## MgTiPdIn in F-43m
PET-MAD-S 1.6 (machine-learned potential) results
average volume per atom: 17.6 Å³/atom

## SnIn in #12
r²SCAN results
average volume per atom: 26.7 Å³/atom

## Ag3PS4 in P-43m, +1.5% biaxial strain in the (111) plane
GGA-PBEsol results
average volume per atom: 21.2 Å³/atom
lab value: unstrained Ag3PS4 (Pmn21): volume 21.32 Å³/atom (diffraction)

## Na$_{6}$B$_{2}$AsP$_{3}$ in #146
GGA-PBEsol results
average volume per atom: 22.6 Å³/atom

## Bi$_{2}$O$_{2}$Se in #139, biaxially strained by +1.5% in the (110) plane
PBEsol+D3 results
average volume per atom: 18.8 Å³/atom
lab value: unstrained Bi2O2Se (I4/mmm): volume 18.49 Å³/atom (diffraction)

## BaZnSi in #194
MS-PBEl results
average volume per atom: 27.2 Å³/atom
lab value: volume 26.90 Å³/atom (diffraction)

## ZrVBi in #139
GGA-PBEsol results
average volume per atom: 20.9 Å³/atom

## BaLuO6I in P312, +2% biaxial strain in the (0001) plane
GGA-PBEsol results
average volume per atom: 16.6 Å³/atom

## ZnSn in #187
HSE results
average volume per atom: 22.4 Å³/atom

## Sc2Au3Zn in P-3m1
r²SCAN results
average volume per atom: 18.1 Å³/atom

## MgCaAuAg in #216
GGA-PBEsol results
average volume per atom: 20.5 Å³/atom

## PdAgO$_{2}$ in #47, biaxially strained by +1% in the (001) plane
MACE-MPA-0 (machine-learned potential) results
average volume per atom: 14.1 Å³/atom

## fcc Ag, [110] axis strained uniaxially by -1%
DFT-LDA results
average volume per atom: 16.0 Å³/atom
lab value: unstrained Ag (Fm-3m): volume 17.06 Å³/atom (diffraction)

## Co$_{3}$Pt in #221
r²SCAN results
average volume per atom: 12.2 Å³/atom

## Cu$_{2}$ZnIn$_{2}$Se$_{4}$S in #8
r²SCAN results
average volume per atom: 23.5 Å³/atom

## Rb2Mg2H4ClF in I4/mmm
GGA-PBEsol results
average volume per atom: 15.8 Å³/atom